Computed values

hexagonal hafnium niobium nitride (HfNbN₂) (P6̄m2) | LDA (remark: doubtful: it includes the strain energy of another functional's geometry) | formation energy: -1.85 eV atom⁻¹
Ga2NAs (R3m) | GGA-PBE | cell volume per atom: 17.4 Å³/atom
orthorhombic indium gallium aluminum antimonide (In₂GaAlSb₄) (Pmm2) | GGA-PBE (remark: without LO-TO splitting) | maximum zone-center phonon frequency (no LO-TO splitting): 283 cm^-1
trigonal tin hafnium molybdenum selenide (SnHfMoSe₆) (P3m1) | rev-vdW-DF2 | electronic DOS in a window of about ±0.2 eV centered on the Fermi energy: 0.246 states/eV per atom
rhombohedral In₅P₂As₃ (R3m) | GFN1-xTB (tight binding) | cell volume per atom: 27.4 Å³/atom
tetragonal BaTiO₃, ε_[001] = +0.5%, uniaxial | MACE-MPA-0 (machine-learned potential) | cell volume per atom: 13.5 Å³/atom; vs lab value: unstrained BaTiO3 (P4mm): volume 12.86 Å³/atom (diffraction)
β-InSe (P6₃/mmc), (0001) in-plane biaxial strain of -3% | PBE+D3(BJ) | a: 3.912 Å | lattice constant c: 17.07 Å | density: 5.688 g/cm^3 | mean distance to the closest neighbouring atom: 2.635 Å | minimum distance from In to its nearest neighbors: 2.635 Å | largest In–ligand distance in the first coordination shell: 2.786 Å; vs lab value: unstrained InSe (P63/mmc): a = 4, c = 16.62 Å (powder, X-ray diffraction); unstrained InSe (hexagonal, P63/mmc): density 5.55 g/cm³
monoclinic SiO₂ (C2), sheared by +3.6% between the [100] and [010] axes | GLLB-SC | calculated bandgap energy: 10.29 eV; vs lab value: unstrained SiO2 (phase not stated): band gap 9.0 eV (indirect)
PbHfO3 (P4mm), +1.6% uniaxial strain along [001] | GGA-PBEsol | strain averaged over the two transverse directions: -0.454 %
trigonal zirconium titanium molybdenum nitride (ZrTiMo₄N₆) (P3̄m1), +2.25% (0001) biaxial strain, out-of-plane dimension fixed | PET-OMAD-S (machine-learned potential) | strain energy per atom: 20.09 meV atom⁻¹ | mean in-plane stress σ_∥ (positive = tensile): 13.50 GPa
tetragonal intermetallic AuAg₉In₂ (P4/mmm), (100) in-plane biaxial strain of +1.2% | LDA (remark: doubtful) | electronic DOS in a window of about ±0.4 eV centered on the Fermi energy: 0.250 states/eV per atom
monoclinic Cd₃Bi₂S₂Cl₈ (C2/m) | PBE+D3(BJ) | cell volume per atom: 26.0 Å³/atom
trigonal tantalum niobium carbide (Ta₂NbC₃) (P3̄m1) | PBE+rVV10L (remark: doubtful) | density of states at the Fermi energy: 0.298 states/eV per atom
monoclinic copper lead oxide (Cu₂PbO₂) (C2/c) | GGA-PBEsol (remark: doubtful) | hole eff. mass (directional harmonic avg.): 1.343 m0
hexagonal InGaO3 (P63/mmc), -4.5% biaxial strain in the (11-20) plane, other dimensions held | WC | calculated E_g^dir: 2.710 eV; vs lab value: unstrained InGaO3 (β-Ga2O3 type, C2/m): band gap 3.3 eV (approximate)
hexagonal intermetallic Ni₈In₃Bi (P6̄m2), at 3 GPa | GGA-PBEsol | calculated bandgap energy: 0.00 eV
cubic perovskite RbZnF₃, (110) in-plane biaxial strain of +1% | GGA-PBEsol | calculated E_g^dir: 5.033 eV
SrCdZnAs2 (P3m1) | HSE06 | calculated bandgap energy: 0.96 eV
Mg3Pb5S7Se (R3m), +1.6% biaxial strain in the (0001) plane | GGA-PBEsol | strain energy per atom: 3.332 meV atom⁻¹ | mean in-plane stress σ_∥ (positive = tensile): 1.465 GPa
zinc blende ZnS, (111) in-plane biaxial strain of -2% | WC | cell volume per atom: 19.2 Å³/atom; vs lab value: unstrained ZnS (F-43m): volume 19.09 Å³/atom (diffraction)
trigonal tungsten molybdenum nitride (WMo₃N₄) (P3̄m1), ε_[0001] = -0.75%, uniaxial | PET-MAD-S 1.6 (machine-learned potential) | cell volume per atom: 10.0 Å³/atom
orthorhombic lithium iron nitride (Li₃FeN₂) (Ibam) | RPBE (remark: doubtful: it includes the strain energy of another functional's geometry) | formation energy: -0.37 eV atom⁻¹
monoclinic tantalum niobium nitride (Ta₂NbN₃) (Cm), (001) in-plane biaxial strain of -0.8% | MACE-MPA-0 (machine-learned potential) | cell volume per atom: 10.8 Å³/atom
HfRuSi (F-43m) | r²SCAN | formation energy: -0.44 eV atom⁻¹